{"formula": "Cu3 In8 Ir1", "sg": "Pm-3m", "case": "pressure: 4.5 GPa", "xc": "PBEsol", "V/N [A^3/atom]": 19.6}
{"formula": "Co2Pt4AuCu", "sg": "P4mm", "case": "-1.5% biaxial strain in the (110) plane", "xc": "PBEsol", "density of states N(E) averaged over approximately E_F ± 0.2 eV [states/eV per atom]": 0.890, "DOS spin polarization near E_F [%]": -47.48, "largest local magnetic moment (spin contribution) [Bohr magnetons]": 1.948, "energy relative to the unstrained structure [meV/atom]": 5.423, "average in-plane stress (σ_xx + σ_yy)/2 (tensile > 0) [GPa]": -4.278}
{"formula": "Fe5Pt4Pd", "sg": "Pmmm", "case": "at 12 GPa", "xc": "PBEsol+SOC", "density of states N(E) averaged over approximately E_F ± 0.2 eV [states/eV per atom]": 0.666, "largest local magnetic moment (spin contribution) [Bohr magnetons]": 2.790, "largest orbital moment magnitude on any atom [Bohr magnetons]": 0.062}
{"formula": "Ir1 Si1 Zr1", "sg": "P-62m", "xc": "PBEsol", "V/N [A^3/atom]": 15.7}
{"formula": "tetragonal yttrium niobate", "xc": "AM05", "theoretical min. direct gap [eV]": 3.928, "lab value": "YNbO4 (monoclinic fergusonite, C2/c): band gap 4.56 eV (powder, 300 K, diffuse reflectance)"}
{"formula": "Co4 N1 Ni4", "sg": "I4/mmm", "case": "uniaxially strained by +3.6% along [001]", "xc": "r2SCAN", "magnetic moment [Bohr magnetons per atom]": 1.05}
{"formula": "Br7 S1 Ta3", "sg": "Cm", "case": "uniaxially strained by -3% along [010]", "xc": "rev-vdW-DF2", "V/N [A^3/atom]": 24.6}
{"formula": "Ca1 I6 In1 Pb1 Tl1", "sg": "R3", "xc": "r2SCAN", "V/N [A^3/atom]": 45.3}
{"formula": "As1 B3 P2", "sg": "P3m1", "xc": "LDA (VWN)", "harmonic average of the effective mass of holes over crystal directions [m0]": 0.268}
{"formula": "As1 Fe1 Mn2", "sg": "F-43m", "case": "ε_biax = +3% in the (110) plane, all other strains zero", "xc": "BEEF-vdW", "remark": "doubtful", "density of states N(E) averaged over approximately E_F ± 0.2 eV [states/eV per atom]": 0.719, "average Fermi velocity [10⁵ m/s]": 1.724, "DOS spin polarization near E_F [%]": 97.02, "largest local magnetic moment (spin contribution) [Bohr magnetons]": 2.776}
{"formula": "Al2 O6 Pt1 Sr1", "sg": "R-3", "xc": "MACE-MPA-0 (machine-learned potential)", "V/N [A^3/atom]": 13.3}
{"formula": "Ni3Se4", "sg": "Fd-3m", "xc": "PBEsol", "density of states N(E) averaged over approximately E_F ± 0.4 eV [states/eV per atom]": 0.629}